DFT-LDA gives Heusler HfPd2Sn (Fm-3m) (+1.6% biaxial strain parallel to (001)) a volume of 16.8 Å3/atom.
PET-OMat-S (machine-learned potential) predicts that tetragonal ordered Mg0.5Zn0.5O (P-4m2) (-3% biaxial strain parallel to (001)) has a volume of 12.1 Å3/atom.
DFT (PBEsol) gives MgYNO (P4/mmm) a volume of 12.5 Å3/atom.
OFR2 gives monoclinic InB3As4 (Cm) a volume of 16.9 Å3/atom.
DFT (PBEsol) predicts that monoclinic Au2HgSnS3Te (Cm) has a volume of 25.6 Å3/atom.
WC gives SrMgZn2Ga (Imm2) a volume of 21.4 Å3/atom.
MS-PBEl predicts that cubic NiAl2 (Fm-3m) has a volume of 15.1 Å3/atom.
DFT (PBEsol) predicts that tetragonal AuNi2Si (I4/mcm) has a volume of 12.5 Å3/atom.
SevenNet-l3i5 (machine-learned potential) predicts that cubic Zn6HfO8 (Fm-3m) has a volume of 11.2 Å3/atom.
PET-OMAD-S (machine-learned potential) gives Mg2Zn3Al (R-3m) (-1.6% biaxial strain in the (0001) plane) a volume of 16.2 Å3/atom.
HSE06 hybrid DFT predicts that cubic TaOs2In (Fm-3m) has a volume of 16.0 Å3/atom.
r2SCAN+rVV10 predicts that cubic Co2LiSn (Fm-3m) has a volume of 12.6 Å3/atom.
r2SCAN meta-GGA predicts that tetragonal ordered In0.2Al0.8Sb (I-4) has a volume of 30.6 Å3/atom.
MS-PBEl predicts that cubic Hf2C (Fd-3m) has a volume of 16.3 Å3/atom.
AM05 predicts that tetragonal Sr2CdO3 (I4/mmm) (at a pressure of 8 GPa) has a volume of 14.7 Å3/atom.
r2SCAN meta-GGA predicts that cubic HfAuMg2 (F-43m) has a volume of 19.1 Å3/atom.
MACE-MPA-0 (machine-learned potential) gives monoclinic Mg2ZnC3N6 (C2/m) (at a pressure of 8 GPa) a volume of 10.5 Å3/atom.
GFN1-xTB (tight binding) predicts that W3MoS5Se3 (P3m1) (remark: doubtful: it relaxed to a cell whose proportions differ from the given one's by over 8%) has a volume of 17.8 Å3/atom.
PET-MAD-S 1.6 (machine-learned potential) predicts that SrAg2Si2 (I4/mmm) has a volume of 20.2 Å3/atom. Experiment gives SrAg2Si2 (I4/mmm) a volume of 20.11 Å³/atom (diffraction).
OFR2 predicts that orthorhombic ordered Ga0.25Al0.25In0.5Sb0.25As0.75 (Pmm2) has a volume of 26.6 Å3/atom.
PET-MAD-S 1.6 (machine-learned potential) gives SrCu2Al (R-3m) a volume of 21.3 Å3/atom.
rev-vdW-DF2 predicts that hexagonal ScZrN (P-6m2) (+1.5% biaxial strain parallel to (11-20)) has a volume of 16.2 Å3/atom.
HSE03 gives CuSiP2 (I-42d) a volume of 17.9 Å3/atom.
PET-MAD-S 1.6 (machine-learned potential) predicts that monoclinic Ba4SrAu2S7O (Cm) (+3% biaxial strain parallel to (100)) has a volume of 27.2 Å3/atom.